DFT results

Hg4S5Zn in R3m
functional: r2SCAN
E_form: -0.36 eV/atom

CuInSb in P3m1
functional: r2SCAN
E_form: 0.09 eV/atom

AlB3N4 in P-4m2, external pressure of 6 GPa
functional: BLYP
theoretical min. direct gap: 3.836 eV

FeAsTe in P21/c
functional: PBEsol
E_form: -0.34 eV/atom

CGeSn in P3m1
functional: vdW-DF3-opt2
average volume per atom: 19.4 Å^3/atom

Ba2O9V3 in P2_1, +2.25% [001] uniaxial strain
functional: r2SCAN+D3(BJ)-ATM
maximum spin magnetic moment on a single atom: 0.769 μ_B
energy relative to the unstrained structure: 1.992 meV atom⁻¹
stress along the uniaxial loading direction (positive for tension): 1.930 GPa

Sc6Ga2N in Fm-3m, +1% biaxial strain in the (001) plane, other dimensions held
functional: SCAN
density of states within about 0.2 eV of the Fermi energy: 0.916 states/eV per atom

InPt2Ti in P4/mmm, lattice parameters set to ScPt2In values
functional: HSE06
remark: without LO-TO splitting
highest-frequency Γ mode without LO–TO splitting: 255 cm⁻¹

wurtzite beryllium sulfide in P6_3mc, ε_biax = +0.75% in the (11-20) plane
functional: SevenNet-l3i5+D3(BJ) (machine-learned potential)
lowest Γ-point phonon frequency excluding acoustic modes (imaginary reported as negative): 147.9 cm⁻¹

PtRhW in P4/nmm
functional: PBEsol
density of states within about 0.2 eV of the Fermi energy: 1.123 states/eV per atom
G_Hill: 119.1 GPa
E_VRH: 314.5 GPa
second-order elastic constant C11: 532.7 GPa
second-order elastic constant C12: 127.7 GPa
second-order elastic constant C13: 213.5 GPa

mercuric oxide in P3_221, ε_biax = +4.5% in the (11-20) plane
functional: BLYP+D3(BJ)
energy relative to the unstrained structure: 12.87 meV atom⁻¹
average in-plane stress (tensile positive): 2.527 GPa

AlCdTi6Zn4 in C2/m
functional: r2SCAN
density of states within about 0.4 eV of the Fermi energy: 0.548 states/eV per atom
spin polarisation near the Fermi level: 7.60 %
maximum spin magnetic moment on a single atom: 0.829 μ_B

wurtzite GaP in P63mc
functional: GFN1-xTB (tight binding)
average volume per atom: 22.5 Å^3/atom
experimental value: GaP (F-43m): volume = 20.24 Å³/atom (diffraction)

AlCuGaNi in F-43m
functional: PBEsol
average volume per atom: 12.3 Å^3/atom

AlGaHgSeTe3 in P1
functional: r2SCAN
remark: doubtful
conduction-band effective mass: 0.16 mₑ

CdMg3O4 in Cmmm
functional: r2SCAN
bulk modulus B_0: 162 GPa